Calculations on Pd3CuZn5 (space group C2/m, No. 12) (pH: 5) with a Pourbaix diagram (r2SCAN, with tabulated energies of ions and oxides) yield an energy above the Pourbaix hull at pH = 5 and E = 0.7 V of 1.13 eV per atom, a fraction of atoms, not counting oxygen and hydrogen, that pass into solution or the gas phase at pH 5 and a potential of 0.7 V of 67 % and a PBR based on oxygen-containing solid products (pH 5, 0.7 V) of 0.0.